Calculated properties

- tin silicide (SnSi$_{11}$) (No. 157), neutral H interstitial, supercell size: 36 atoms: HSE06 hybrid DFT calculated maximum bandgap in the neighbourhood of the Fermi energy 0.424 eV, calculated energy gap between occupied and unoccupied states 0.000 eV
- Ti-Rh-Co compound TiRhCo$_{4}$ (No. 216), neutral Rh vacancy, supercell size: 24 atoms: PBEsol+DMFT largest local d moment surviving at long times in the paramagnet 0.600 μB, largest instantaneous d-electron local moment 1.608 μB
- zinc chromium aluminum oxide (Zn$_{2}$CrAl$_{3}$O$_{8}$) (No. 166): BLYP calculated maximum bandgap in the neighbourhood of the Fermi energy 2.354 eV, calculated energy gap between occupied and unoccupied states 2.354 eV
- yttrium scandium indium nitride (YSc$_{4}$InN$_{6}$) (No. 156), neutral Sc vacancy (site 1 of 4), 36-atom simulation cell, with respect to the elemental phases: PET-OMat-S (machine-learned potential) formation energy 8.79 eV
- bismuth selenide iodide (No. 11), two-dimensional structure, 3 layers thick: rVV10 calculated band gap 1.20 eV [measured: bulk BiSeI (Pnma): band gap 1.29 eV (powder, diffuse reflectance)]
- (11-20) Ca$_{3}$STe$_{2}$ surface (No. 164), 6.4 Å thick film: r2SCAN meta-GGA calculated band gap 1.53 eV
- InGa2P3 (P2), neutral Ga vacancy (site 3 of 3), 24-atom cell, from the pure elements: DFT (PBEsol) formation energy 4.14 eV
- Y-Ti-Pt-Al compound Y$_{2}$TiPt$_{3}$Al$_{4}$ (No. 115): r2SCAN+SOC electronic density of states near the Fermi level (within about 0.4 eV) 0.629 states/eV per atom
- trizinc divanadate (No. 64), substitutional Br on the O site (4-fold site), 1 out of 16: HISS calculated energy gap between occupied and unoccupied states 3.992 eV, net spin magnetic moment per cell 1 μB, highest spin magnetic moment among all atomic sites 0.776 μB
- MgPd2Au5 (Pbam), Zn substituting for Au (site 3 of 3), 1 in 20: HISS electronic density of states near the Fermi level (within about 0.4 eV) 0.202 states/eV per atom
- diindium sulfide (No. 157): BEEF-vdW (remark: doubtful: it includes the strain energy of another functional's geometry) formation energy per atom -0.35 eV per atom
- barium silver nitride (Ba$_{4}$Ag$_{2}$N), (010) surface slab, ~12 Å thick, indexed on the ordered crystal's axes, outermost Ba replaced by Ca: r2SCAN meta-GGA electronic density of states near the Fermi level (within about 0.2 eV) 0.786 states/eV per atom
- yttrium scandium aluminum oxide (YSc$_{3}$Al$_{4}$O$_{12}$) (No. 6): r2SCAN+D3(BJ)-ATM formation energy per atom -3.63 eV per atom
- strontium palladium manganese germanide (SrPdMnGe$_{2}$) (No. 119): DFT (PBEsol) cell volume per atom 19.0 A^3/atom
- hafnium germanide (Hf$_{2}$Ge) (No. 140), (1 0 0) facet, 9.8 Å thick film: HSE06 hybrid DFT electronic density of states near the Fermi level (within about 0.2 eV) 0.473 states/eV per atom
- β-zinc orthoarsenite: HSE06 hybrid DFT (remark: doubtful) electron band mass 2.01 m_e
- Nb-Mo-Al compound Nb$_{3}$MoAl$_{4}$ (No. 107): SevenNet-l3i5 (machine-learned potential) transverse elastic wave velocity in the polycrystal 2.753 km/s, θ$_{D}$ from elastic constants 361.6 K
- La$_{3}$CuGeS$_{7}$ (No. 173), substitutional Cl on the S site (site 2 of 3), 1 out of 14: DFT (PBEsol) ΔE$_{sub}$ 0.60 eV
- Ca-Au-Al compound CaAuAl (No. 62), neutral Au self-interstitial, supercell size: 24 atoms: HLE17 electronic density of states near the Fermi level (within about 0.4 eV) 0.456 states/eV per atom
- Sr$_{2}$CuO$_{2}$Cl (No. 166), substitutional F on the O site, 1 out of 8: N12 (remark: doubtful) calculated maximum bandgap in the neighbourhood of the Fermi energy 1.229 eV
- Hf-Au-Zn compound HfAuZn$_{4}$ (No. 191), (11-20) facet, 8.6 Å thick film: DFT (PBEsol) specific surface energy 1.42 J m-2
- molybdenum rhenium sulfide (MoReS$_{4}$), neutral Mo on the Re site (site 2 of 2) in a sheet, 36-atom simulation cell, with respect to the elemental phases: DFT (PBEsol) (remark: doubtful: a missing or small moment may come from starting with too little spin, or none) formation energy -1.28 eV
- (1 0 0) praseodymium cuprate surface (No. 139), 9.8 Å thick film: MACE-MPA-0 (machine-learned potential) specific surface energy 1.03 J m-2
- Sc-Pd-Ag compound Sc$_{2}$PdAg (No. 225), neutral Ag vacancy, supercell size: 32 atoms: HSE06 hybrid DFT electronic density of states near the Fermi level (within about 0.4 eV) 0.586 states/eV per atom